Calculated properties

## monoclinic GaSc3N4 (C2/m, #12)
r²SCAN results
volume: 10.9 Å³ per atom

## monoclinic HfBaSb2O8 (C2/m, #12)
HLE17 results
remark: doubtful
hole mass (harmonic mean over directions): 4.422 m_e

## orthorhombic BiBa4SbO8 (Cmmm, #65)
r2SCAN+D3(BJ) results
remark: without LO-TO splitting
top optical phonon: 705 cm⁻¹

## hexagonal GaTi4C2P (P-6m2, #187)
PET-OMat-S (machine-learned potential) results
shear modulus (Hill average): 103.7 GPa
Young's modulus (Hill average): 252.5 GPa
elastic constant C11: 271.2 GPa
elastic constant C12: 83.32 GPa
elastic constant C13: 91.42 GPa
elastic constant C33: 263.2 GPa

## rhombohedral Zr2N (R-3m, #166)
HSE06 results
volume: 16.2 Å³ per atom

## orthorhombic NaKCs2OI2 (Immm, #71)
MACE-MPA-0 (machine-learned potential) results
energy of formation: -1.44 eV per atom

## B20 RhGe (P213)
r²SCAN results
energy of formation: -0.49 eV per atom
experiment: RhGe (Pnma): formation enthalpy = -113.8 kJ/mol (direct synthesis calorimetry)

## rhombohedral Al3In2As2Sb3 (R3m, #160), under biaxial strain of -4.5% in the (0001) plane
HSE06 results
lattice constant a: 4.151 Å
lattice constant c: 54.50 Å
density: 5.059 g/cm³
mean distance to the nearest neighbour: 2.565 Å
shortest distance from In to its first shell of neighbours: 2.589 Å
longest distance from In to its first shell of neighbours: 2.813 Å

## LaLuNb2O8 (Cm), +2% biaxial strain in the (001) plane, other dimensions held
HSE06 results
computed smallest direct gap: 4.534 eV

## AlSbSe3 (C2/m)
HSE06+D3(BJ) results
computed band gap: 1.41 eV

## stannite ZnCu2GeS4 (I-42m, #121)
SG4 results
energy of formation: -0.43 eV per atom

## cubic NbW2Ta (F-43m, #216)
vdW-DF results
energy of formation: -0.07 eV per atom